Crystal & Symmetry & Case & Theory & Remark & Result & experiment \\
\hline
monoclinic MoVPt2S8 & P2 & - & r2SCAN+rVV10 & - & density of states within about 0.4 eV of the Fermi level 0.260 states/eV per atom; spin polarisation near the Fermi level -42.13 %; largest spin moment on one atom 1.332 μB & - \\
monoclinic NiPtTe10 & C2/m & (001)-plane biaxial strain: +1% & hybrid DFT (HSE06) & - & density of states within about 0.4 eV of the Fermi level 0.307 states/eV per atom & - \\
Ta4ReTe10 & Cm & +2% biaxial strain in the (001) plane, other dimensions held & HISS & - & density of states within about 0.4 eV of the Fermi level 0.323 states/eV per atom & - \\
orthorhombic Si8C2SnGe5 & Fmm2 & shear strain of +0.75% between the [100] and [010] directions & DFT (r2SCAN) & - & density of states within about 0.4 eV of the Fermi level 0.097 states/eV per atom; energy relative to the unstrained cell 0.164 meV/atom; shear stress 0.375 GPa & - \\
orthorhombic Hf2Fe2Ir4CoNi3Ga4 & Fmm2 & - & BLYP & - & density of states within about 0.4 eV of the Fermi level 0.589 states/eV per atom; spin polarisation near the Fermi level -38.98 %; largest spin moment on one atom 2.595 μB & - \\
trigonal Ta2CrGe3C6 & P3m1 & - & PBEsol+SOC & - & density of states within about 0.4 eV of the Fermi level 0.361 states/eV per atom; largest spin moment on one atom 1.916 μB; largest orbital moment on one atom, in size 0.020 μB & - \\
tetragonal Rb3NiO2 & P42/mnm & uniaxial strain ε = +1.5% along [110] & DFT (PBEsol) & - & density of states within about 0.4 eV of the Fermi level 0.469 states/eV per atom; spin polarisation near the Fermi level -98.02 %; largest spin moment on one atom 0.754 μB; energy relative to the unstrained cell 0.895 meV/atom; uniaxial stress, positive in tension 0.830 GPa & - \\
RuCo2CuRh2Al6 & Pmm2 & - & hybrid DFT (HSE06) & - & density of states within about 0.4 eV of the Fermi level 0.251 states/eV per atom & - \\
SrFeCr2O8 & P-3m1 & +2% uniaxial strain along [11-20] & DFT (PBEsol) & - & density of states within about 0.4 eV of the Fermi level 0.259 states/eV per atom; spin polarisation near the Fermi level -97.85 %; largest spin moment on one atom 3.420 μB; energy relative to the unstrained cell 1.232 meV/atom; uniaxial stress, positive in tension 1.392 GPa & - \\
fct PtFe & - & - & DFT (PBEsol) & not the ground state & density of states within about 0.4 eV of the Fermi level 1.132 states/eV per atom; largest spin moment on one atom 2.895 μB & ordered moment = 2.8 μB (for Fe, by neutron diffraction, on a bulk sample) \\
monoclinic FeCu2 & P21/m & - & DFT (PBEsol) & not the ground state & density of states within about 0.4 eV of the Fermi level 1.081 states/eV per atom; largest spin moment on one atom 2.453 μB & - \\
orthorhombic SrPdFeAs2 & F222 & - & hybrid DFT (HSE06) & - & density of states within about 0.4 eV of the Fermi level 0.328 states/eV per atom; largest spin moment on one atom 3.123 μB & - \\
B1-MoN & Fm-3m & - & hybrid DFT (HSE06) & - & density of states within about 0.4 eV of the Fermi level 0.631 states/eV per atom & - \\
Hf3TiP4 & P-6m2 & - & DFT (PBEsol) & - & density of states within about 0.4 eV of the Fermi level 0.302 states/eV per atom & - \\
orthorhombic TiTa2NbO8 & C222 & - & AM05 & - & density of states within about 0.4 eV of the Fermi level 0.387 states/eV per atom & - \\
tetragonal Ta8Nb2MoW & I4/mmm & - & DFT (PBEsol) & - & density of states within about 0.4 eV of the Fermi level 1.136 states/eV per atom & - \\
tetragonal Mg2HfZrRh2Ga2 & P-4m2 & P-4m2 ordered phase, 67% dissimilar pairs & hybrid DFT (HSE06) & - & density of states within about 0.4 eV of the Fermi level 0.408 states/eV per atom & - \\
Mn3Ni2IrSi6 & C2/m & - & r2SCAN-L & - & density of states within about 0.4 eV of the Fermi level 0.471 states/eV per atom & - \\
cubic La6BiSe8 & Fm-3m & - & DFT-LDA & - & density of states within about 0.4 eV of the Fermi level 0.476 states/eV per atom & - \\
RhMnNi2Se8 & C2/m & at 2 GPa & DFT (r2SCAN) & not the ground state & density of states within about 0.4 eV of the Fermi level 0.354 states/eV per atom; spin polarisation near the Fermi level 6.63 %; largest spin moment on one atom 3.276 μB & - \\
trigonal SrCuO6I & P-31c & - & DFT (r2SCAN) & doubtful: the average over energy may be far from the value at the Fermi level itself, and can even change the other way & density of states within about 0.4 eV of the Fermi level 0.551 states/eV per atom & - \\
hexagonal Y3MnAl3SiGe & P-6 & in the ferromagnetic phase & mBEEF & - & density of states within about 0.4 eV of the Fermi level 0.428 states/eV per atom; spin polarisation near the Fermi level -19.94 %; largest spin moment on one atom 2.907 μB & - \\
trigonal MoRuIrO6 & P-3m1 & - & rMS-RPBEl & doubtful: the run may have ended in a false, metastable or unconverged electronic or spin state & density of states within about 0.4 eV of the Fermi level 0.665 states/eV per atom; largest spin moment on one atom 0.000 μB & - \\
W7Rh6 & R-3m & - & DFT (r2SCAN) & - & density of states within about 0.4 eV of the Fermi level 0.701 states/eV per atom & - \\